Simulation summary

* orthorhombic Ti5Ir intermetallic (#65), (001) slab: r²SCAN specific surface energy 2.0 J/m²
* monoclinic scandium zirconium nitride (Sc2Zr3N4) (#12), (010) slab, slab: large: RPBE ΔE_ads(CO) at the RPBE level -2.909 eV
* monoclinic BaSiO3 (#15): r²SCAN ΔEf -3.2 eV/atom; vs observed: BaSiO3 (P212121): formation enthalpy -1623.6 kJ/mol (298 K)
* hexagonal ruthenium boride (Ru7B3) (#186), iron dissolved at low concentration: r²SCAN solution energy of Fe relative to its pure element -0.11 eV, Fe dissolution enthalpy under solute-saturated conditions -0.11 eV, ΔV_rel(Fe) -1.9 Å³
* La4SnTe3 (I4/mmm), (100) surface: r2SCAN+rVV10 specific surface energy 0.6 J/m²
* Ta3Te4Se2 (C2/m): r2SCAN+rVV10 mass density 8.81 g/cc, decomposition energy (negative if stable) 9 meV per atom, cohesion energy 5.08 eV/atom, total DOS at the Fermi energy 0.34 per eV per atom
* cubic zirconium tantalum nitride (Zr6Ta6N) (#227), no spin: r²SCAN volume per atom 19 Å3/atom
* tetragonal osmium silicide (Os2Si3) (#116): r2SCAN+rVV10 volume per atom 14 Å3/atom; vs observed: volume 13.75 Å³/atom (diffraction)
* orthorhombic InBF4 (#62): G₀W₀@r2SCAN (with r2SCAN's spin-orbit coupling added) theoretical direct QP gap (G₀W₀+SOC) 7.62 eV, lowest direct bandgap relative to the fundamental bandgap (one-shot GW with spin-orbit interaction) 0.03 eV
* triclinic hafnium zirconium tungsten oxide (Hf14ZrWO32) (#1): r²SCAN modulus of elasticity in shear 103 GPa, Young's modulus of elasticity 266 GPa
* KZnAs (P4/nmm): HSE06 theoretical minimum vertical gap between the valence and conduction bands 0.83 eV, theoretical fundamental gap including spin–orbit effects 0.69 eV
* rhombohedral bismuth aluminum zirconium oxide (Bi15AlZr16O56) (#166): r²SCAN mass density 7.31 g/cc, cohesion energy 5.87 eV/atom